- AuCuSnBi [P3m1]: r2SCAN cell volume per atom 22.2 Å^3/atom
- monoclinic BiInSb2Te6 [Cm], uniaxially strained by -1% along [010]: PBE+D3(BJ) cell volume per atom 31.6 Å^3/atom
- Al3SbAs2 [P3m1], on the lattice of Ga3SbAs2: PBE orientationally averaged effective hole mass (harmonic average) 0.211 m₀
- rhombohedral Bi7Sb [R3m]: r2SCAN theoretical energy band gap 0.00 eV
- TaRu3O8 [Cmmm]: MACE-MPA-0 (machine-learned potential) Hill shear modulus 58.81 GPa, VRH-averaged elastic modulus E 161.4 GPa
- Pb7C [Amm2]: PBEsol formation enthalpy 0.56 eV/atom
- rhombohedral Co3Ni2Si10 [R-3m], -4.5% biaxial strain parallel to (11-20): PET-OMat-S (machine-learned potential) E(ε) − E(0) 50.71 meV/atom, average in-plane stress (σ_xx + σ_yy)/2 (tensile > 0) -15.62 GPa
- trigonal Li6VMn2F18 [P321]: r2SCAN largest on-site spin moment 2.820 Bohr magnetons
- monoclinic PbCd5S2Se4 [Cm], uniaxially strained by +1.5% along [010]: PBEsol effective mass of electrons 0.20 m₀
- galena (PbS) [Fm-3m], +2.4% uniaxial strain along [001]: PBE+SOC (remark: without LO-TO splitting) top zone-centre optical mode 46 cm^-1; vs observed: unstrained PbS (Fm-3m): highest zone-centre phonon = 65.04 cm⁻¹ (300 K, zone-centre TO phonon)
- InTe, 2D sheet, in the unit cell of InSe: PBE conduction band minimum below the vacuum level 3.44 eV
- CdNiS2 [Fd-3m]: rVV10 average DOS within approximately ±0.4 eV of the Fermi level 0.629 states/eV per atom